Computed values

compound; symmetry; system; observed; method; mean atomic volume [A^3/atom]
monoclinic Zr₇VNi₈As₈; Pm; NM calculation; -; r²SCAN; 15.0
hexagonal Zr₃In₂N₂; P6₃/mmc; -; -; r²SCAN; 16.9
orthorhombic CaLuCuS₃; Pnma; -; -; r²SCAN; 19.9
rhombohedral Na₃(CO₃)F; R3̄c; -; -; r2SCAN+rVV10; 10.9
CuSiAsTe; Pmn21; -; -; r²SCAN; 23.1
trigonal Pt₁₃Te₂₃; P31m; -; -; r2SCAN+rVV10; 24.3
ScMgB3; R-3m; -; -; r2SCAN+rVV10; 11.1
tetragonal NaCaMgZrCo₃Si₃; P4/nmm; -; -; r2SCAN+rVV10; 18.2
tetragonal ReCoNi₁₂Zn₂; P4/mmm; -; -; r²SCAN; 11.0
UNi4As2; P42/mnm; no spin; -; r²SCAN; 13.8
orthorhombic Ca₃MgO₄; Cmmm; -; -; PBE0; 12.7
monoclinic MgZn₃TeS₃; Cm; -; -; r2SCAN+rVV10; 22.2
tetragonal LuRh₂Cd₂; I4/mmm; -; -; r²SCAN; 18.0
triclinic ZnGa₅TiN₇; P1; -; -; r²SCAN; 11.6
hexagonal Zr₃₆WAl₁₇C₁₈; P6̄m2; -; -; r²SCAN; 17.3
Mn3FeZnAl3; P4mm; -; -; r²SCAN; 13.6
Ni7Pt4Te; I4/mmm; -; -; r²SCAN; 14.4
Sr2ZnWO6; P21/c; -; volume = 12.52 Å³/atom (diffraction); r2SCAN+rVV10; 12.4
HgGa2O4; Pnma; -; -; r²SCAN; 11.9
monoclinic Gd₄VO₄Se₃; P2/m; -; -; r²SCAN; 18.2
monoclinic LiVMoO₆; Cm; -; -; r²SCAN; 11.6
triclinic Be₃₁InPTe₃₁; P1; -; -; r²SCAN; 22.8
NbSb2O5Cl; P-1; -; -; r2SCAN+D4; 15.8
chalcopyrite silver aluminum sulfide; -; -; volume = 20.80 Å³/atom (diffraction); r2SCAN+rVV10; 20.9